Lu2HgF8 [P-1] / a learned potential, on a structure that the potential relaxed and DFT didn't / V_MLIP (MLIP-relaxed geometry, not DFT-relaxed): 12.04 Å3/atom / energy of formation ΔE_f from a machine-learned interatomic potential at the geometry optimized with that potential rather than DFT: -3.572 eV/atom / machine-learned force field energy above the hull of competing phases (MLFF-optimised geometry, not optimised by DFT): 61 meV atom⁻¹
Np2Se3S [Pmma] / r2SCAN+rVV10 / atomic volume: 24.3 Å3/atom
Ni5SnAsP3 [Cmc21], NSP calculation / r²SCAN / atomic volume: 13.6 Å3/atom
KNaPdC2 [P21/m] / r²SCAN / density: 3.08 g/cm³ / decomposition energy ΔE_d (compound minus competing phases): 39 meV atom⁻¹ / cohesion energy: 4.29 eV/atom
Y2Mg7S10 [C2/m] / PBE / magnetization M: 0.00 Bohr magnetons per atom
V2O4·H2O [Fmm2] / r²SCAN / max. atomic moment: 0.66 Bohr magnetons / spontaneous magnetization: 0.00 T / energy gain of the FM state over the most stable alternative spin configuration: -20 meV per magnetic atom
Rb4Cu2Fe4O9 [P-1] / r2SCAN+rVV10 / density: 4.21 g/cm³ / cohesion energy: 4.55 eV/atom
BaTe2 [I4/mcm], temperature: 300 / Boltzmann equation in PET-MAD (on a structure that the potential relaxed and DFT didn't) / mean lattice thermal conductivity κ_L at 300 K (BTE, machine learning potential): 1.60 W/m·K / highest principal lattice thermal conductivity at 300 K from the Peierls–Boltzmann equation with a machine-learned force field: 1.70 W/m·K / lattice contribution to the thermal conductivity at 300 K, minimized over direction (Boltzmann equation, ML interatomic potential): 1.50 W/m·K / ratio of κ_L along the most conductive direction to that along the least conductive at 300 K (Boltzmann transport, ML interatomic potential): 1.10 / κ_L,avg (300 K, isotopically pure, BTE, MLIP): 1.60 W/m·K / average phonon linewidth-to-frequency ratio at 300 K from the Boltzmann transport equation with a machine-learned interatomic potential: 2.4 %
La2OsIr3Si4 [C222] / PBE / formation enthalpy: -0.96 eV/atom
Ba2MnRuO6 [R-3m] / r²SCAN / magnetization M: 0.10 Bohr magnetons per atom
Li2MoF6 [P42/mnm] / PBE / formation enthalpy: -2.69 eV/atom
La2NiFeO6 [C2/m] / r2SCAN+U / atomic volume: 11.8 Å3/atom
KCuF2 [I41/amd] / r²SCAN / magnetization M: 0.00 Bohr magnetons per atom
Al2Cr2S5 [P1] / r²SCAN / calculated VBM–CBM gap: 0.18 eV
LiAuF6 [R-3], start: r²SCAN / G₀W₀@r2SCAN / smallest direct quasiparticle gap from G0W0 on top of r2SCAN: 6.01 eV / offset of the smallest direct gap above the band gap in G0W0 starting from r2SCAN: 0.02 eV
Sc2TcO5 [C2/m] / r²SCAN / max. atomic moment: 1.11 Bohr magnetons / spontaneous magnetization: 0.25 T
Ag5Cu3S4 [Pmm2] / r2SCANh / atomic volume: 19.4 Å3/atom
GdCuGa3 [I4mm] / r²SCAN / atomic volume: 17.8 Å3/atom [experimental value: volume = 17.87 Å³/atom (293 K, diffraction)]
Lu2Sc2Ni2C5 [Pmm2] / r²SCAN / shear modulus μ: 107 GPa / tensile modulus: 262 GPa
CsCdSbTe3 [Cmcm] / r2SCAN+rVV10 / density: 5.66 g/cm³ / decomposition energy ΔE_d (compound minus competing phases): 0 meV atom⁻¹ / cohesion energy: 2.69 eV/atom
Sm(SeO3)Cl [Pnma] / r2SCAN+rVV10 / bulk modulus B_0: 45 GPa
RbAlSe2 [C2/c] / HSEsol / magnetization M: 0.00 Bohr magnetons per atom
CsAgHgTe2 [Pnma], NSP calculation / r2SCAN+rVV10 / density: 6.88 g/cm³ / cohesion energy: 2.51 eV/atom
LuOs2Be3 [P6/mmm] / r²SCAN / magnetization M: 0.00 Bohr magnetons per atom